Simulation summary

We ran PET-OMAD-S+D3(BJ) (machine-learned potential) on Li3OCl [Pm-3m] (+2.25% biaxial strain in the (111) plane) and found that its atomic volume is 11 Å³ per atom. We ran MACE-MPA-0 (machine-learned potential) on wurtzite aluminium arsenide and found that its G$_{H}$ is 34.48 GPa, its VRH-averaged elastic modulus E is 91.19 GPa, its C11 is 132.6 GPa, its C12 is 66.16 GPa, its C13 is 53.11 GPa and its C33 is 161.4 GPa. When AlAs (F-43m) is measured, the shear modulus is 42.4 GPa and the Young's modulus is 116 GPa. When Fe2Co5Ni [P4/mmm] is calculated with EAM (force field), the K$_{0}$ is 162 GPa. When Fe$_{2}$PtPd [P4/mmm] (spin-polarized, FM) is calculated with r²SCAN, the density of states within about 0.4 eV of the Fermi energy is 0.573 states/eV per atom, the spin polarisation near the Fermi level is -55.69 % and the largest atomic spin magnetic moment is 3.322 μB. We ran GGA-PBEsol on Ta$_{2}$SnS$_{6}$ [C2/m] (remark: doubtful: it includes the strain energy of another functional's geometry) and found that its E$_{f}$ is -0.8 eV/atom. We ran PBE+D3(BJ) on InB5P6 [Amm2] and found that its atomic volume is 17 Å³ per atom. When Mn$_{6}$FeCu [Pm$\bar{3}$] is calculated with GGA-PBEsol (remark: doubtful: it includes the strain energy of another functional's geometry), the E$_{f}$ is 0.1 eV/atom. We ran GGA-PBE on Sr$_{2}$NiGe$_{3}$ [Pnnm] and found that its largest atomic spin magnetic moment is 0.000 μB. When Ti$_{3}$TaNb$_{4}$Ru$_{8}$ [P4mm] (under 8 GPa pressure) is calculated with GGA-PBE, the atomic volume is 15 Å³ per atom. When PbSi6C5Ge2 [R3m] is calculated with GFN1-xTB (tight binding), the atomic volume is 15 Å³ per atom. We ran GGA-PBE on Mg2Mn5GeC2 [P4/mbm] and found that its E$_{f}$ is 0.0 eV/atom. We ran PET-MAD-S 1.6 (machine-learned potential) on 10H-carborundum [P3m1] (under 10 GPa pressure) and found that its atomic volume is 10 Å³ per atom. Measurements on SiC (P3m1) at ambient pressure find a volume of 10.34 Å³/atom (diffraction). When CaAl$_{2}$ [I4/mmm] is calculated with AM05 (remark: without LO-TO splitting), the top zone-centre optical mode is 274 cm⁻¹. When Ga$_{2}$AlAs$_{3}$ [Imm2] is calculated with GGA-PBE, the hole effective mass (harmonic mean over directions) is 0.107 m0. When Mg$_{2}$LaNbO$_{6}$ [C2/m] is calculated with SCAN (remark: doubtful: it includes the strain energy of another functional's geometry), the E$_{f}$ is -3.0 eV/atom. When BaAg2ZrTe4 [Cmm2] is calculated with GGA-PBE, the hole effective mass (harmonic mean over directions) is 0.573 m0, the G$_{H}$ is 8.73 GPa, the VRH-averaged elastic modulus E is 22.61 GPa, the VRH Poisson's ratio is 0.295 and the longitudinal sound velocity v$_{l}$ (polycrystalline) is 2.320 km/s. When Zr2InC MAX phase [P63/mmc] (+2% biaxial strain in the (0001) plane) is calculated with GGA-PBEsol (remark: doubtful: the average over energy may be far from the value at the Fermi level itself, and can even change the other way), the density of states within about 0.2 eV of the Fermi energy is 0.293 states/eV per atom. When AlTaO4 [Cmc21] is calculated with PBE0@PBE, the calculated direct gap E$_{g}$,dir is 5.808 eV. We ran LDA on Mg$_{5}$S$_{4}$Se [R3m] and found that its hole effective mass (harmonic mean over directions) is 0.708 m0. When a 2D slab of GeSc$_{2}$SeTe$_{3}$ is calculated with GGA-PBE, the mean NN distance is 2.823 angstrom, the thickness between the outermost atoms is 10.69 angstrom, the lattice constant a is 4.019 angstrom and the ⟨d⟩ from the Sc site to its 6 NNs is 2.858 angstrom. We ran GGA-PBEsol on Nb$_{2}$TaGeO$_{8}$ [Pmm2] and found that its lattice constant a is 3.483 angstrom, its unit-cell parameter b is 3.507 angstrom, its unit cell dimension c is 10.32 angstrom, its calculated density is 7.475 g/cm^3, its mean NN distance is 2.046 angstrom and its distance from niobium to the closest atom in its first coordination shell is 1.956 angstrom. When LaSO [Cmce] (under biaxial strain of -2.25% in the (001) plane, other dimensions fixed) is calculated with PET-OMAD-S (machine-learned potential), the energy relative to the unstrained structure is 11.17 meV atom⁻¹ and the direction-averaged in-plane stress σ$_{ip}$ (positive for tension) is -3.942 GPa. When TaCo$_{15}$Al$_{4}$ [P4/mmm] is calculated with GGA-PBE, the E$_{f}$ is -0.2 eV/atom. When Nb$_{4}$BPTe$_{2}$ [P$\bar{3}$m1] (-0.75% isotropic strain within the (0001) plane) is calculated with PET-OMat-S (machine-learned potential), the energy relative to the unstrained structure is 1.205 meV atom⁻¹ and the direction-averaged in-plane stress σ$_{ip}$ (positive for tension) is -1.364 GPa. We ran TPSS on CSi$_{3}$ [P3m1] (under uniaxial strain of +0.5% in the [0001] direction) and found that its atomic volume is 15 Å³ per atom. We ran RPBE on Ca2AlTaO6 [I4/m] (at 12 GPa) and found that its calculated energy gap is 4.3 eV. We ran MACE-MPA-0 (machine-learned potential) on PdCuTi$_{4}$ [P4/mmm] and found that its C44 is 26.89 GPa, its VRH Poisson's ratio is 0.397, its longitudinal sound velocity v$_{l}$ (polycrystalline) is 4.604 km/s, its transverse acoustic velocity v$_{T}$ in polycrystalline form is 1.902 km/s and its Debye characteristic temperature from elastic data is 242.3 K. When alpha-Ti [P63/mmc] (+1% uniaxial strain along [1-100]) is calculated with GFN1-xTB (tight binding), the softest optical mode frequency at q = 0 (negative if unstable) is 152.0 cm⁻¹. We ran MACE-MPA-0 (machine-learned potential) on BaSnS$_{3}$ [Imma] and found that its maximum zone-centre phonon frequency ω$_{max}$ of the modelled cell is 285.0 cm⁻¹. We ran LDA on a 2D slab of GeTaVS$_{6}$ (uniaxial strain of +6% in the sheet plane, transverse to the shortest primitive vector, no Poisson relaxation) and found that its ionisation energy is 5.9 eV. When MgCuPCl [Pmm2] is calculated with PBE+D3, the density of states within about 0.2 eV of the Fermi energy is 0.257 states/eV per atom and the mean Fermi velocity ⟨v$_{F}$⟩ is 4.647 10⁵ m/s. When CoSbO$_{4}$ [I$\bar{4}$m2] (under biaxial strain of +1.6% in the (100) plane, other dimensions fixed) is calculated with LDA (remark: doubtful), the largest atomic spin magnetic moment is 0.690 μB.